Relaxed structures from a DFT study of interstitial K in BAs (F-43m)

They can include metastable forms and reference structures, such as a clean host or a free molecule. Learned potentials proposed many of the starting structures, and made any amorphous part.

A periodic cell (As64B64K, charge +1), relaxed in r2SCAN:
129
Lattice="-9.5689 0 9.5689 0 9.5689 9.5689 -9.5689 9.5689 0" pbc="T T T"
B -0.002 0.003 0.002
B -2.393 2.393 0.001
B -4.765 4.765 0.054
B -7.199 7.2 0.057
B -2.392 0.002 2.392
B -4.782 2.394 2.393
B -0.001 2.393 2.392
B -7.177 4.785 2.397
B -2.394 4.782 2.393
B -9.569 7.18 2.393
B -4.785 7.177 2.397
B -7.18 9.57 2.393
As -3.589 3.589 3.589
As -5.98 5.98 3.591
As -8.372 8.372 3.589
As -10.765 10.766 3.589
B -4.763 0.056 4.763
B -7.177 2.398 4.785
B -2.393 2.394 4.782
B -9.563 4.785 4.785
B -4.785 4.785 4.785
B -0.055 4.764 4.764
B -11.904 7.199 4.762
B -7.176 7.176 4.784
B -2.398 7.177 4.784
B -9.568 9.569 4.781
B -4.785 9.564 4.785
B -7.199 11.906 4.763
As -5.981 3.592 5.981
As -8.369 5.981 5.981
As -3.591 5.98 5.98
As -10.746 8.385 5.981
As -5.981 8.368 5.981
As -8.386 10.746 5.981
As -13.145 10.783 5.981
As -10.783 13.145 5.981
B -7.199 0.057 7.199
B -9.569 2.393 7.179
B -4.785 2.399 7.177
B -11.906 4.764 7.197
B -7.177 4.785 7.177
B -2.397 4.785 7.177
B -9.563 7.177 7.177
B -4.784 7.176 7.176
B -0.058 7.2 7.199
B -11.944 9.587 7.173
B -7.177 9.563 7.176
B -2.393 9.57 7.18
B -9.587 11.944 7.174
B -4.764 11.906 7.198
B -14.239 7.289 7.291
B -7.29 14.239 7.291
As -8.373 3.589 8.373
As -10.747 5.981 8.386
As -5.981 5.981 8.369
As -13.093 8.436 8.434
As -8.37 8.37 8.37
As -3.589 8.372 8.372
As -5.982 10.746 8.386
As -15.547 10.783 8.386
As -10.764 10.764 8.373
As -8.436 13.093 8.435
As -13.159 13.159 8.371
As -10.783 15.548 8.387
B -7.179 2.394 9.569
B -9.569 4.782 9.569
B -4.785 4.785 9.563
B -11.944 7.174 9.586
B -7.176 7.177 9.564
B -2.393 7.18 9.569
B -14.354 9.586 9.586
B -9.566 9.566 9.567
B -4.781 9.569 9.568
B -7.175 11.944 9.587
B -11.963 11.963 9.566
B -9.586 14.354 9.586
As -8.385 5.981 10.747
As -5.981 8.385 10.746
As -15.548 13.144 10.748
As -13.144 15.547 10.747
As -10.765 3.59 10.765
As -13.145 5.981 10.782
As -15.548 8.387 10.784
As -10.765 8.372 10.765
As -17.941 10.767 10.766
As -13.156 10.764 10.765
As -8.373 10.764 10.765
As -3.589 10.766 10.765
As -5.981 13.145 10.782
As -10.765 13.155 10.765
As -8.386 15.547 10.783
As -10.766 17.942 10.766
B -7.197 4.764 11.907
B -9.586 7.174 11.944
B -4.763 7.198 11.905
B -7.174 9.586 11.944
B -14.355 11.943 11.944
B -11.944 14.355 11.943
B -11.963 9.566 11.963
B -9.566 11.963 11.963
As -15.548 15.55 12.982
As -10.783 5.981 13.145
As -8.435 8.435 13.094
As -15.548 10.748 13.145
As -5.981 10.783 13.145
As -13.094 13.093 13.094
As -10.747 15.547 13.144
As -13.159 8.37 13.159
As -10.765 10.764 13.156
As -17.942 13.158 13.157
As -8.37 13.159 13.159
As -13.157 17.942 13.156
B -7.292 7.29 14.24
B -14.239 14.238 14.241
B -9.586 9.586 14.355
B -11.943 11.943 14.355
As -10.784 8.387 15.548
As -13.145 10.748 15.548
As -8.386 10.783 15.547
As -15.55 12.983 15.549
As -10.748 13.144 15.548
K -15.55 15.554 15.547
As -12.981 15.551 15.547
As -18.119 15.551 15.552
As -15.55 18.12 15.55
As -10.766 10.767 17.942
As -13.158 13.158 17.941
As -17.942 17.943 17.942
As -15.552 15.552 18.117

A periodic cell (As64B64K, charge -1), relaxed in r2SCAN with forces of up to 0.11 eV/Å left:
129
Lattice="-9.5689 0 9.5689 0 9.5689 9.5689 -9.5689 9.5689 0" pbc="T T T"
B -2.378 2.384 0.011
B -4.778 4.777 0.009
B -7.171 7.176 0.011
B -9.549 9.55 0.039
B -4.788 2.401 2.386
B -7.184 4.806 2.385
B -2.379 4.776 2.404
B -9.571 11.93 2.425
B -7.156 9.514 2.482
As -3.599 3.596 3.586
As -6.008 6.015 3.589
As -8.418 8.337 3.605
As -10.788 10.747 3.608
B -4.784 4.833 4.747
B -7.152 2.421 4.781
B -2.416 2.395 4.792
B -7.278 7.122 4.795
B -9.596 9.551 4.806
B -7.155 11.876 4.84
B -9.55 14.32 4.805
B -4.415 9.355 4.999
As -3.503 6.163 5.7
As -5.965 3.625 5.99
As -8.426 5.915 5.991
As -10.785 8.351 6.003
As -8.413 10.75 6.018
As -13.172 10.764 5.993
As -10.805 13.175 5.989
B -4.466 8.152 6.2
As -6.408 7.917 6.439
B -2.441 4.87 7.118
B -4.8 2.393 7.187
B -7.246 4.701 7.182
B -14.357 7.171 7.185
B -9.588 7.155 7.202
B -16.74 9.571 7.181
B -11.977 9.564 7.19
B -7.275 9.561 7.235
B -9.612 11.97 7.189
B -7.17 14.344 7.18
K -4.643 6.336 8.023
As -3.505 8.657 8.194
As -6.006 10.768 8.341
As -10.785 15.587 8.337
As -8.435 3.501 8.384
As -10.785 5.962 8.392
As -13.165 8.366 8.39
As -8.425 8.365 8.441
As -15.559 10.755 8.394
As -10.787 10.761 8.394
As -13.188 13.156 8.389
As -8.395 13.166 8.367
As -6.663 5.301 9.056
B -2.442 7.238 9.483
B -4.785 9.609 9.525
B -9.595 14.375 9.549
B -9.606 4.762 9.595
B -11.964 7.173 9.584
B -14.357 9.564 9.585
B -9.598 9.566 9.596
B -16.775 11.891 9.622
B -11.974 11.974 9.571
B -7.184 11.971 9.551
B -7.247 7.175 9.657
B -14.415 14.14 9.786
As -5.966 8.366 10.733
As -10.81 17.936 10.748
As -10.771 3.566 10.79
As -13.152 5.974 10.781
As -15.543 8.366 10.792
As -10.754 8.372 10.77
As -17.926 10.706 10.836
As -13.161 10.763 10.78
As -8.37 10.768 10.752
As -3.599 10.77 10.759
As -10.769 13.171 10.754
As -5.994 13.162 10.762
As -13.186 15.537 10.77
As -8.395 15.557 10.757
As -8.434 5.971 10.855
As -15.583 12.965 10.961
B -11.909 9.599 11.904
B -7.153 9.576 11.937
B -9.544 11.983 11.943
B -14.327 7.191 11.975
B -9.573 7.193 11.988
B -4.8 7.169 11.963
B -2.417 9.565 11.961
B -16.775 14.304 12.037
B -11.974 14.354 11.951
B -9.615 16.735 11.952
B -14.353 11.801 12.126
As -10.678 5.945 13.125
As -13.017 8.388 13.072
As -8.345 8.38 13.14
As -10.728 10.791 13.132
As -5.978 10.773 13.153
As -17.928 13.089 13.218
As -13.159 13.145 13.161
As -8.369 13.174 13.157
As -15.557 15.532 13.171
As -10.787 15.532 13.163
As -13.172 17.932 13.161
As -15.474 10.551 13.373
B -11.778 7.21 14.196
B -9.505 9.603 14.322
B -11.909 12.019 14.326
B -4.791 9.57 14.355
B -14.356 14.34 14.36
B -9.599 14.33 14.359
B -16.741 16.743 14.354
B -11.977 16.735 14.36
As -10.689 8.417 15.508
As -13.016 10.849 15.537
As -8.345 10.785 15.545
As -15.541 13.133 15.557
As -10.755 13.154 15.552
As -17.93 15.542 15.553
As -13.165 15.535 15.558
As -15.55 17.939 15.554
B -9.55 7.195 16.73
B -11.777 9.728 16.717
B -14.325 11.949 16.732
B -9.575 11.936 16.733
B -11.964 14.341 16.751
As -13.151 13.142 17.949
As -17.931 17.942 17.95
As -10.677 10.798 17.982
As -15.548 15.541 17.953

A periodic cell (As64B64K, atomic moments summing to 0.6 μB), relaxed in r2SCAN:
129
Lattice="-9.5689 0 9.5689 0 9.5689 9.5689 -9.5689 9.5689 0" pbc="T T T"
B -7.164 7.171 0.008
B -2.377 2.344 0.071
B -2.378 4.719 2.445
B -9.567 7.218 2.358
B -4.769 7.15 2.412
B -9.266 11.71 2.645
As -8.259 8.518 3.317
As -3.642 3.59 3.619
As -6.02 5.999 3.593
As -11.07 10.618 3.738
B -9.12 10.463 3.891
B -7.22 7.25 4.741
B -2.485 2.412 4.844
B -4.83 4.801 4.801
B -2.39 7.173 4.789
K -9.466 8.736 5.623
As -8.262 11.041 5.838
As -6 3.584 5.997
As -8.404 5.976 5.999
As -3.611 5.994 5.976
As -5.999 8.406 5.95
As -13.192 10.743 6.032
As -10.783 13.174 5.967
As -11.456 7.686 6.671
B -7.222 9.616 7.104
B -9.568 11.998 7.14
B -9.572 2.39 7.189
B -7.186 4.794 7.181
B -2.406 4.799 7.166
B -4.812 7.196 7.161
B -16.749 9.569 7.188
B -2.391 9.568 7.182
B -4.77 11.944 7.208
B -14.37 11.958 7.194
B -7.164 14.349 7.185
B -9.565 16.742 7.183
B -12.023 9.568 7.263
B -9.623 6.971 7.388
As -10.75 10.76 8.346
As -8.378 3.59 8.386
As -5.986 5.992 8.366
As -8.402 8.36 8.383
As -3.611 8.381 8.362
As -15.543 10.763 8.38
As -6.024 10.763 8.355
As -13.155 13.161 8.364
As -8.38 13.167 8.369
As -10.777 15.556 8.37
As -13.224 8.371 8.459
As -10.803 5.8 8.557
B -7.143 2.422 9.528
B -11.939 11.97 9.547
B -4.769 4.803 9.555
B -11.99 7.137 9.641
B -7.186 7.176 9.564
B -2.407 7.192 9.557
B -19.121 9.575 9.57
B -14.359 9.59 9.596
B -9.583 9.564 9.574
B -4.832 9.557 9.553
B -7.202 11.958 9.569
B -4.789 14.329 9.595
B -9.575 14.363 9.563
B -9.563 4.648 9.711
As -15.464 8.34 10.728
As -17.832 10.757 10.695
As -13.131 10.773 10.75
As -15.522 13.179 10.746
As -13.152 5.923 10.819
As -8.377 5.972 10.769
As -10.772 8.36 10.778
As -6 8.361 10.772
As -3.645 10.738 10.765
As -8.388 10.759 10.771
As -6.005 13.147 10.778
As -10.762 13.166 10.761
As -13.154 15.563 10.766
As -8.38 15.555 10.759
As -10.784 17.959 10.752
As -10.712 3.426 10.932
B -16.563 9.598 11.807
B -7.143 4.827 11.935
B -2.486 9.515 11.943
B -14.293 11.995 11.931
B -9.572 7.167 11.967
B -4.802 7.164 11.966
B -11.957 9.569 11.962
B -7.192 9.562 11.968
B -4.814 11.949 11.978
B -9.578 11.962 11.964
B -11.938 14.38 11.957
B -7.201 14.356 11.968
As -15.473 10.807 13.118
As -10.762 5.967 13.166
As -13.149 8.369 13.159
As -8.38 8.362 13.165
As -5.999 10.75 13.175
As -10.767 10.762 13.163
As -17.832 13.228 13.168
As -13.131 13.178 13.153
As -8.388 13.155 13.167
As -15.544 15.547 13.161
As -10.748 15.581 13.166
As -13.192 17.893 13.18
B -14.337 9.585 14.34
B -16.563 12.117 14.328
B -14.362 14.33 14.336
B -19.12 14.354 14.349
B -9.572 9.565 14.36
B -11.957 11.965 14.356
B -7.192 11.957 14.365
B -9.582 14.353 14.363
B -16.749 16.738 14.357
B -12.022 16.666 14.358
B -14.369 19.121 14.373
As -10.764 8.367 15.558
As -13.149 10.767 15.555
As -8.381 10.76 15.563
As -10.775 13.149 15.566
As -15.464 13.196 15.586
As -17.936 15.543 15.559
As -13.225 15.468 15.552
As -15.568 17.929 15.565
B -11.992 14.288 16.789
B -14.392 16.729 16.766
As -10.763 10.76 17.957
As -13.15 13.105 18.001
As -15.557 15.533 17.961
As -17.935 17.934 17.95

A periodic cell (As27B27K, charge +1), relaxed in HSE06 with forces of up to 0.13 eV/Å left:
55
Lattice="-7.1767 0 7.1767 0 7.1767 7.1767 -7.1767 7.1767 0" pbc="T T T"
B -2.374 2.374 0.043
B -4.801 4.801 0.043
B -7.176 7.175 0.017
B -2.379 0.039 2.387
B -4.782 2.394 2.4
B -0.039 2.378 2.385
B -7.135 4.798 2.385
B -2.393 4.781 2.4
B -4.797 7.136 2.387
As -3.588 3.587 3.586
As -5.976 5.976 3.589
As -8.377 8.376 3.589
B -4.804 0.036 4.812
B -7.141 2.371 4.812
B -2.394 2.395 4.786
B -4.782 4.779 4.786
B -0.035 4.804 4.812
B -2.372 7.139 4.812
B -7.176 7.176 4.78
B -9.476 4.876 4.884
B -4.873 9.472 4.883
As -5.977 3.589 5.975
As -8.329 6.021 6.016
As -3.591 5.975 5.975
As -6.022 8.33 6.016
As -10.762 8.377 5.975
As -8.376 10.763 5.975
B -4.8 2.376 7.143
B -2.375 4.799 7.142
B -7.177 4.777 7.179
B -9.575 7.175 7.179
B -4.778 7.176 7.179
B -7.175 9.575 7.179
As -10.764 10.764 8.209
As -6.024 6.023 8.323
As -8.329 8.329 8.323
As -8.375 3.591 8.375
As -10.759 5.977 8.375
As -13.153 8.375 8.38
As -3.593 8.375 8.375
As -5.978 10.76 8.375
As -8.376 13.153 8.381
B -4.887 4.888 9.472
B -9.467 9.465 9.472
B -7.177 7.176 9.579
As -8.375 5.976 10.761
As -10.756 8.211 10.769
As -5.978 8.375 10.761
As -13.315 10.772 10.768
K -10.765 10.766 10.763
As -8.214 10.758 10.768
As -10.774 13.317 10.768
As -8.372 8.37 13.163
As -13.157 13.158 13.162
As -10.764 10.764 13.315

A periodic cell (As27B27K, net moment 1 μB), relaxed in HSE06 with forces of up to 0.22 eV/Å left:
55
Lattice="-7.1767 0 7.1767 0 7.1767 7.1767 -7.1767 7.1767 0" pbc="T T T"
B -7.18 7.178 0.013
B -4.791 4.732 0.07
B -2.412 0.064 2.348
B -4.786 7.135 2.477
B -2.123 4.526 2.68
As -8.316 8.524 3.339
As -6.075 6.018 3.608
As -3.948 3.456 3.716
B -2.009 3.295 3.901
B -7.268 7.271 4.748
B -7.178 2.391 4.805
B -9.575 4.796 4.799
B -4.901 4.836 4.833
K -9.524 8.766 5.635
As -8.314 11.042 5.818
As -3.625 6.024 5.942
As -6.026 8.427 5.932
As -5.975 3.558 6.027
As -8.399 5.981 6.007
As -11.384 7.648 6.73
B -2.411 4.849 7.127
B -4.817 7.229 7.137
B -7.271 9.621 7.086
B -9.563 2.416 7.174
B -7.154 4.809 7.167
B -11.948 9.564 7.253
B -9.568 6.96 7.441
As -8.303 3.593 8.319
As -5.964 6.017 8.35
As -3.628 8.415 8.341
As -10.726 10.783 8.333
As -6.08 10.756 8.339
As -8.405 13.192 8.346
As -13.146 8.36 8.426
As -8.389 8.374 8.39
As -10.73 5.737 8.639
B -7.055 2.449 9.469
B -4.723 4.838 9.533
B -4.914 9.531 9.527
B -7.149 7.216 9.559
B -9.574 9.584 9.576
B -7.234 11.979 9.567
As -13.091 10.819 10.712
As -8.291 6.046 10.756
As -5.988 8.347 10.798
As -10.766 8.382 10.77
As -8.383 10.767 10.779
As -10.729 13.2 10.765
B -7.049 4.904 11.897
B -11.958 9.6 11.95
B -9.556 7.193 11.95
B -11.954 14.306 11.985
As -8.375 8.372 13.166
As -10.774 10.778 13.164
As -13.147 13.119 13.172

A periodic cell (As27B27K, charge -1), relaxed in HSE06:
55
Lattice="-7.1767 0 7.1767 0 7.1767 7.1767 -7.1767 7.1767 0" pbc="T T T"
B -2.399 4.758 2.37
B -7.176 9.49 2.438
As -3.628 3.6 3.523
As -6.029 6.009 3.519
As -8.465 8.336 3.52
B -7.116 2.425 4.707
B -2.45 2.386 4.739
B -4.805 4.832 4.696
B -7.306 7.123 4.708
B -7.18 11.875 4.832
B -4.47 9.306 5.003
As -3.554 6.13 5.697
As -5.951 3.617 5.938
As -8.394 5.923 5.951
As -10.778 8.348 5.952
As -8.463 10.761 5.969
B -4.496 8.118 6.202
As -6.443 7.931 6.33
B -4.797 2.38 7.148
B -9.435 2.487 7.078
B -7.179 4.724 7.149
B -2.488 4.853 7.09
B -9.568 7.151 7.157
B -7.294 9.572 7.177
K -4.71 6.339 8.02
As -3.555 8.631 8.143
As -10.765 5.951 8.338
As -13.167 8.358 8.344
As -6.024 10.773 8.275
As -8.423 13.186 8.283
As -8.351 3.528 8.356
As -8.379 8.339 8.387
As -10.803 10.742 8.363
As -6.618 5.244 9.077
B -2.491 7.216 9.433
B -11.946 7.176 9.53
B -9.556 9.569 9.513
B -4.806 9.614 9.476
B -7.202 11.989 9.481
B -7.174 7.16 9.604
B -11.994 11.7 9.815
As -10.675 8.359 10.666
As -5.946 8.37 10.68
As -8.36 10.779 10.693
As -10.792 13.129 10.736
As -8.354 5.933 10.78
As -13.106 10.449 11.043
B -9.446 7.201 11.826
B -4.795 7.167 11.926
B -9.551 11.976 11.902
As -8.308 8.402 13.064
As -10.657 10.807 13.089
As -13.159 13.131 13.119
B -7.173 7.179 14.3
B -11.938 11.943 14.293

A periodic cell (As27B27K, charge -3), relaxed in HSE06:
55
Lattice="-7.1767 0 7.1767 0 7.1767 7.1767 -7.1767 7.1767 0" pbc="T T T"
B -2.376 2.38 0.041
B -4.8 4.795 0.042
B -7.176 7.176 0.011
B -2.372 0.033 2.4
B -4.774 2.392 2.405
B -0.036 2.379 2.389
B -7.14 4.796 2.39
B -2.402 4.782 2.405
B -4.803 7.142 2.399
As -3.588 3.587 3.583
As -5.974 5.987 3.59
As -8.379 8.365 3.59
B -4.79 0.023 4.798
B -7.144 2.379 4.809
B -4.777 4.787 4.795
B -0.033 4.795 4.809
B -7.176 7.176 4.799
B -2.387 7.152 4.798
B -9.575 9.565 4.795
B -9.439 4.872 4.884
B -4.909 9.481 4.887
As -5.985 3.589 5.975
As -8.34 6.014 6.019
As -3.584 5.985 5.972
As -6.011 8.338 6.02
As -10.769 8.366 5.972
As -8.368 10.763 5.975
B -4.797 2.38 7.144
B -2.379 4.795 7.145
B -7.18 4.787 7.191
B -9.578 7.177 7.197
B -4.774 7.175 7.198
B -7.172 9.565 7.19
As -10.765 10.763 8.202
As -6.02 6.013 8.332
As -8.332 8.338 8.332
As -8.376 3.585 8.373
As -10.778 5.979 8.374
As -13.157 8.376 8.366
As -3.574 8.372 8.374
As -5.977 10.767 8.374
As -8.372 13.153 8.365
B -4.926 4.837 9.479
B -9.43 9.512 9.477
B -7.176 7.176 9.588
As -13.329 10.764 10.739
As -8.201 10.766 10.742
As -8.371 5.987 10.763
As -10.804 8.219 10.769
As -5.982 8.365 10.764
K -10.763 10.765 10.761
As -10.725 13.311 10.771
As -8.368 8.38 13.144
As -13.161 13.147 13.144
As -10.765 10.764 13.3

A periodic cell (As27B27K, charge -2, net moment 1 μB), relaxed in HSE06 with forces of up to 0.13 eV/Å left:
55
Lattice="-7.1767 0 7.1767 0 7.1767 7.1767 -7.1767 7.1767 0" pbc="T T T"
B -4.806 4.803 0.048
B -7.182 7.186 0.023
B -2.384 2.391 0.061
B -2.381 0.051 2.411
B -4.791 2.405 2.413
B -0.049 2.389 2.397
B -7.151 4.808 2.404
B -2.411 4.795 2.418
B -4.816 7.149 2.405
As -3.598 3.601 3.599
As -5.991 5.997 3.602
As -8.385 8.38 3.602
B -4.803 0.036 4.812
B -7.155 2.393 4.82
B -2.407 2.4 4.806
B -4.795 4.796 4.805
B -0.042 4.807 4.819
B -7.184 7.192 4.813
B -2.395 7.161 4.817
B -9.469 4.892 4.923
B -4.935 9.473 4.861
As -5.994 3.602 5.989
As -8.352 6.03 6.038
As -3.597 5.993 5.989
As -10.778 8.382 5.986
As -6.029 8.351 6.027
As -8.384 10.777 5.989
B -4.811 2.39 7.158
B -7.19 4.799 7.2
B -2.393 4.805 7.165
B -9.589 7.191 7.208
B -4.791 7.19 7.204
B -7.185 9.583 7.202
As -10.775 10.774 8.225
As -6.034 6.026 8.339
As -8.35 8.348 8.346
As -8.389 3.595 8.388
As -10.785 5.989 8.384
As -13.168 8.385 8.378
As -3.589 8.386 8.386
As -5.988 10.778 8.381
As -8.387 13.164 8.386
B -4.939 4.859 9.493
B -9.47 9.495 9.506
B -7.186 7.189 9.596
As -8.386 5.995 10.778
As -10.798 8.226 10.773
As -5.99 8.381 10.774
As -13.345 10.768 10.75
K -10.793 10.786 10.782
As -8.232 10.778 10.767
As -10.736 13.327 10.784
As -8.386 8.387 13.163
As -13.169 13.156 13.156
As -10.741 10.79 13.313

A periodic cell (As27B27K, charge +1), relaxed in DD-RSH-CAM with forces of up to 0.12 eV/Å left:
55
Lattice="-7.1767 0 7.1767 0 7.1767 7.1767 -7.1767 7.1767 0" pbc="T T T"
B -2.374 2.374 0.043
B -4.801 4.801 0.043
B -7.176 7.175 0.017
B -2.379 0.039 2.387
B -4.782 2.394 2.4
B -0.039 2.378 2.385
B -7.135 4.798 2.385
B -2.393 4.781 2.4
B -4.797 7.136 2.387
As -3.588 3.587 3.586
As -5.976 5.976 3.589
As -8.377 8.376 3.589
B -4.804 0.036 4.812
B -7.141 2.371 4.812
B -2.394 2.395 4.786
B -4.782 4.779 4.786
B -0.035 4.804 4.812
B -2.372 7.139 4.812
B -7.176 7.176 4.78
B -9.476 4.876 4.884
B -4.873 9.472 4.883
As -5.977 3.589 5.975
As -8.329 6.021 6.016
As -3.591 5.975 5.975
As -6.022 8.33 6.016
As -10.762 8.377 5.975
As -8.376 10.763 5.975
B -4.8 2.376 7.143
B -2.375 4.799 7.142
B -7.177 4.777 7.179
B -9.575 7.175 7.179
B -4.778 7.176 7.179
B -7.175 9.575 7.179
As -10.764 10.764 8.209
As -6.024 6.023 8.323
As -8.329 8.329 8.323
As -8.375 3.591 8.375
As -10.759 5.977 8.375
As -13.153 8.375 8.38
As -3.593 8.375 8.375
As -5.978 10.76 8.375
As -8.376 13.153 8.381
B -4.887 4.888 9.472
B -9.467 9.465 9.472
B -7.177 7.176 9.579
As -8.375 5.976 10.761
As -10.756 8.211 10.769
As -5.978 8.375 10.761
As -13.315 10.772 10.768
K -10.765 10.766 10.763
As -8.214 10.758 10.768
As -10.774 13.317 10.768
As -8.372 8.37 13.163
As -13.157 13.158 13.162
As -10.764 10.764 13.315

A periodic cell (As27B27K, net moment 1 μB), relaxed in DD-RSH-CAM with forces of up to 0.22 eV/Å left:
55
Lattice="-7.1767 0 7.1767 0 7.1767 7.1767 -7.1767 7.1767 0" pbc="T T T"
B -7.18 7.178 0.013
B -4.792 4.732 0.071
B -2.413 0.064 2.348
B -4.786 7.134 2.479
B -2.125 4.525 2.682
As -8.315 8.522 3.337
As -6.077 6.019 3.608
As -3.949 3.455 3.717
B -2.007 3.293 3.902
B -7.271 7.271 4.75
B -7.178 2.392 4.806
B -9.575 4.795 4.8
B -4.901 4.838 4.832
K -9.526 8.766 5.637
As -8.314 11.043 5.819
As -3.626 6.025 5.942
As -6.027 8.427 5.932
As -5.973 3.557 6.026
As -8.4 5.981 6.008
As -11.384 7.647 6.733
B -2.412 4.849 7.127
B -4.819 7.229 7.137
B -7.274 9.62 7.085
B -9.564 2.416 7.174
B -7.153 4.809 7.168
B -11.943 9.565 7.25
B -9.567 6.958 7.444
As -8.304 3.593 8.318
As -3.629 8.415 8.341
As -10.725 10.783 8.332
As -6.082 10.756 8.337
As -8.406 13.193 8.345
As -5.964 6.017 8.351
As -13.143 8.358 8.423
As -8.39 8.374 8.391
As -10.732 5.734 8.641
B -7.052 2.448 9.467
B -4.721 4.838 9.533
B -4.915 9.531 9.525
B -7.149 7.216 9.56
B -9.575 9.584 9.578
B -7.235 11.98 9.566
As -13.091 10.819 10.711
As -8.292 6.046 10.754
As -5.986 8.348 10.798
As -10.766 8.382 10.771
As -8.383 10.767 10.779
As -10.728 13.2 10.765
B -7.047 4.906 11.896
B -9.556 7.193 11.95
B -11.959 9.6 11.95
B -11.95 14.31 11.984
As -8.375 8.371 13.166
As -10.775 10.778 13.164
As -13.144 13.122 13.173

A periodic cell (As27B27K, charge -1), relaxed in DD-RSH-CAM:
55
Lattice="-7.1767 0 7.1767 0 7.1767 7.1767 -7.1767 7.1767 0" pbc="T T T"
B -2.398 4.758 2.37
B -7.176 9.49 2.439
As -3.629 3.601 3.521
As -6.03 6.009 3.517
As -8.469 8.337 3.517
B -7.114 2.426 4.707
B -2.452 2.387 4.739
B -4.807 4.832 4.696
B -7.308 7.124 4.704
B -7.18 11.875 4.834
B -4.474 9.302 5.006
As -3.554 6.128 5.695
As -5.95 3.617 5.938
As -8.392 5.926 5.951
As -10.778 8.348 5.953
As -8.465 10.763 5.968
B -4.495 8.114 6.205
As -6.446 7.933 6.327
B -4.797 2.379 7.149
B -9.432 2.489 7.078
B -7.174 4.729 7.149
B -2.492 4.853 7.092
B -9.568 7.151 7.157
B -7.294 9.576 7.176
K -4.712 6.338 8.023
As -3.554 8.633 8.143
As -10.765 5.95 8.338
As -13.168 8.358 8.344
As -6.024 10.775 8.273
As -8.425 13.186 8.283
As -8.348 3.531 8.357
As -8.375 8.338 8.385
As -10.804 10.741 8.364
As -6.618 5.241 9.08
B -2.495 7.215 9.432
B -11.946 7.176 9.53
B -9.554 9.567 9.513
B -4.807 9.615 9.475
B -7.203 11.989 9.481
B -7.169 7.161 9.601
B -11.993 11.697 9.82
As -10.677 8.359 10.666
As -5.945 8.371 10.68
As -8.36 10.779 10.693
As -10.793 13.129 10.737
As -8.35 5.931 10.777
As -13.108 10.446 11.046
B -9.443 7.2 11.824
B -4.796 7.168 11.927
B -9.55 11.977 11.904
As -8.307 8.402 13.063
As -10.658 10.805 13.087
As -13.16 13.131 13.119
B -7.174 7.179 14.301
B -11.938 11.943 14.293

A periodic cell (As27B27K, charge -3), relaxed in DD-RSH-CAM with forces of up to 0.11 eV/Å left:
55
Lattice="-7.1767 0 7.1767 0 7.1767 7.1767 -7.1767 7.1767 0" pbc="T T T"
B -2.374 2.379 0.043
B -4.802 4.795 0.044
B -7.176 7.176 0.014
B -2.372 0.033 2.4
B -4.775 2.392 2.405
B -0.036 2.38 2.39
B -7.14 4.795 2.392
B -2.401 4.783 2.405
B -4.803 7.142 2.399
As -3.588 3.587 3.582
As -5.974 5.986 3.59
As -8.378 8.366 3.59
B -4.792 0.024 4.801
B -7.144 2.378 4.81
B -4.778 4.785 4.795
B -0.032 4.797 4.81
B -7.176 7.176 4.798
B -2.385 7.151 4.801
B -9.574 9.567 4.795
B -9.445 4.87 4.885
B -4.904 9.483 4.888
As -5.985 3.589 5.974
As -8.341 6.014 6.018
As -3.584 5.984 5.972
As -6.01 8.338 6.018
As -10.769 8.367 5.971
As -8.368 10.763 5.975
B -4.798 2.378 7.144
B -2.378 4.796 7.145
B -7.181 4.787 7.19
B -9.579 7.176 7.196
B -4.773 7.176 7.197
B -7.172 9.565 7.189
As -10.765 10.763 8.199
As -6.02 6.015 8.329
As -8.332 8.336 8.328
As -8.376 3.586 8.373
As -10.777 5.979 8.374
As -13.156 8.376 8.367
As -3.575 8.373 8.374
As -5.977 10.766 8.373
As -8.373 13.152 8.367
B -4.922 4.843 9.476
B -9.433 9.507 9.475
B -7.176 7.176 9.588
As -13.325 10.768 10.74
As -8.206 10.761 10.742
As -8.371 5.987 10.763
As -10.797 8.219 10.768
As -5.982 8.365 10.763
K -10.763 10.765 10.757
As -10.731 13.311 10.77
As -8.369 8.379 13.146
As -13.16 13.148 13.146
As -10.765 10.764 13.303

A periodic cell (As27B27K, charge -2, net moment 1 μB), relaxed in DD-RSH-CAM with forces of up to 0.17 eV/Å left:
55
Lattice="-7.1767 0 7.1767 0 7.1767 7.1767 -7.1767 7.1767 0" pbc="T T T"
B -7.182 7.187 0.026
B -2.383 2.39 0.063
B -4.808 4.804 0.051
B -2.382 0.051 2.411
B -4.792 2.406 2.414
B -0.049 2.391 2.399
B -7.151 4.807 2.405
B -2.41 4.794 2.419
B -4.815 7.149 2.405
As -3.598 3.601 3.599
As -5.991 5.996 3.602
As -8.384 8.381 3.602
B -4.806 0.038 4.815
B -7.155 2.391 4.821
B -2.407 2.401 4.807
B -4.795 4.795 4.806
B -0.042 4.809 4.821
B -7.185 7.191 4.812
B -2.393 7.16 4.819
B -9.474 4.89 4.921
B -4.929 9.475 4.865
As -5.994 3.602 5.988
As -8.353 6.029 6.037
As -3.597 5.992 5.988
As -6.029 8.349 6.027
As -10.778 8.383 5.986
As -8.384 10.777 5.988
B -4.811 2.389 7.158
B -7.191 4.798 7.2
B -2.392 4.806 7.165
B -9.591 7.19 7.207
B -4.789 7.19 7.204
B -7.185 9.584 7.201
As -10.775 10.774 8.222
As -6.035 6.028 8.336
As -8.348 8.345 8.342
As -8.389 3.596 8.387
As -10.784 5.989 8.384
As -13.168 8.386 8.379
As -3.59 8.387 8.386
As -5.989 10.777 8.38
As -8.388 13.164 8.387
B -4.935 4.864 9.49
B -9.47 9.491 9.502
B -7.186 7.189 9.596
As -8.386 5.994 10.777
As -10.792 8.226 10.772
As -5.991 8.382 10.773
As -13.341 10.773 10.752
K -10.792 10.785 10.778
As -8.234 10.774 10.767
As -10.743 13.329 10.783
As -8.386 8.387 13.165
As -13.169 13.158 13.158
As -10.744 10.79 13.316
